DFT results

Task: estimate the r²SCAN0 result for cementite (Fe3C) in #62.
Answer: spin moment at the Fe site 3.26 μB

Task: estimate the vdW-DF-cx result for inverse Heusler Fe2CoSi.
Answer: spin moment at the Fe site 2.62 μB and spin moment at the Co site 1.04 μB

Task: estimate the LAK result for rutile FeF2.
Answer: spin moment at the Fe site 3.44 μB
When it is measured, the ordered moment is 4.05 μB (for Fe, at a low temperature).

Q: What does vdW-DF-cx give for spinel Fe2GeO4?
A: The spin moment at the Fe site is 3.40 μB.
Measurements on it find an ordered moment of 3 μB (for Fe, give or take 0.1, in a non-coplanar order with six propagation vectors, by neutron diffraction, on a single crystal).

Q: What does revPBE give for gillespite (BaFeSi4O10)?
A: The spin moment at the Fe site is 3.35 μB.

Task: estimate the DFT-PBEsol result for Fe2TiO4 in Imma.
Answer: spin moment at the Fe site 3.05 μB
As measured, Fe2TiO4 (phase not stated) has an ordered moment of 4.2 μB (for Fe, 4.2 K).

Q: What does vdW-DF2 give for FePS3 in #12?
A: The spin moment at the Fe site is 3.31 μB.
Experiment gives FePS3 (C2/m) an ordered moment of 4.52 μB (monoclinic layered, single crystal, for Fe, 2 K, single-crystal neutron diffraction).

Task: estimate the r²SCANh result for R-phase BiFeO3.
Answer: spin moment at the Fe site 3.88 μB
Experiment gives it an ordered moment of 3.7 μB (perovskite, for Fe, neutron diffraction).